1. Ga2Te5 [I4/m]: LDA theoretical band gap 0.94 eV [observed: Ga2Te5 (I4/m): smallest direct gap = 1.36 eV (film, optical absorption corrected for scattering)]
2. ceria (CeO2) [Fm-3m], Zr substituting for Ce, 1 in 8: PBEsol0 theoretical widest gap near the Fermi level 4.113 eV, theoretical gap between filled and empty levels 4.113 eV [observed: undoped CeO2 (Fm-3m): band gap = 3.2 eV (approximate value)]
3. orthorhombic ZrHfN [Pmn2_1], Nb at the Zr position, on 1 of 8 sublattice sites: r2SCAN substitution energy 0.55 eV
4. Ni [Fm-3m]: PBEsol lattice constant a 3.463 Å, density 9.388 g/cm³, mean distance to the nearest neighbour 2.449 Å, mean distance from Ni to its 12 nearest neighbours 2.449 Å [observed: a = 3.52 Å (cubic, 300 K), density = 8.902 g/cm³ (cubic close-packed, 298 K)]